silver indium sulfide (P3m1) by DFT-PBEsol -> electronic density of states near the Fermi level (within about 0.2 eV) 0.177 states/eV per atom
InGaSe3(11-20) surface (R3c), d_slab = 10.2 Å by DFT-r2SCAN -> theoretical minimum vertical band gap 0.853 eV
silver gallium oxide (P3m1) by DFT-PBEsol -> mean Fermi velocity ⟨vF⟩ 1.320 10⁵ m/s
Ag2Ni3Sn2(001) surface (C2/m), d_slab = 5.0 Å by DFT-PBEsol -> γ_surf 1.3 J/m^2
Ta2MoWS8, sheet by SCAN (remark: doubtful: it includes the strain energy of another functional's geometry) -> formation energy -1.0 eV atom⁻¹
InGa2AlP4 (Cm), (010) surface, 7.9 Å film by PBE+D3(BJ) -> IP 5.5 eV
WMoSeSTe2 (P3m1), chlorine-on-selenium substitution, sublattice concentration 1/4 by PET-OMat-S (machine-learned potential) (remark: doubtful: it includes the strain energy of another functional's geometry) -> substitution energy 0.5 eV
Hg2ZnSSe2(010) surface (Cm), d_slab = 8.5 Å by DFT-PBE -> E_vac − E_CBM 4.7 eV
niobium(V) oxide(100) surface (Pmmn), d_slab = 9.5 Å by PBE0@PBE -> theoretical minimum vertical band gap 4.870 eV; vs expt.: bulk Nb2O5 (orthorhombic, Pbam): band gap 3.5 eV
yttrium oxyselenide (P-3m1) by DFT-PBE -> a-axis length 3.845 Å, c 6.834 Å
KInS2 (I-42d) by HSE06@PBE -> theoretical band gap Eg 2.9 eV
CoCu3 (Pm-3m) by AM05 -> maximum atom-resolved spin moment 1.410 μ_B
lanthanum hexaboride (Pm-3m), nitrogen-on-boron substitution, sublattice concentration 1/24 by PET-OMat-S (machine-learned potential) -> substitution energy 2.3 eV
double perovskite cesium sodium indium chloride by HSE06@PBE -> theoretical band gap Eg 4.5 eV; vs expt.: optical gap 4.9 eV (powder, UV-vis absorption)
MoSSe (P-6m2), chlorine-on-selenium substitution, sublattice concentration 1/8 by PBE+D3(BJ) -> theoretical maximum gap around the Fermi energy 0.589 eV, theoretical ε(lowest unoccupied) − ε(highest occupied) 0.000 eV; vs expt.: MoSSe (P3m1): band gap 1.96 eV (film, 1 layer, 13 K, scanning tunnelling spectroscopy)
PtNiSi2(010) surface (Pmc21), d_slab = 11.6 Å by r²SCAN+SOC (remark: doubtful: it includes the strain energy of another functional's geometry) -> γ_surf 2.2 J/m^2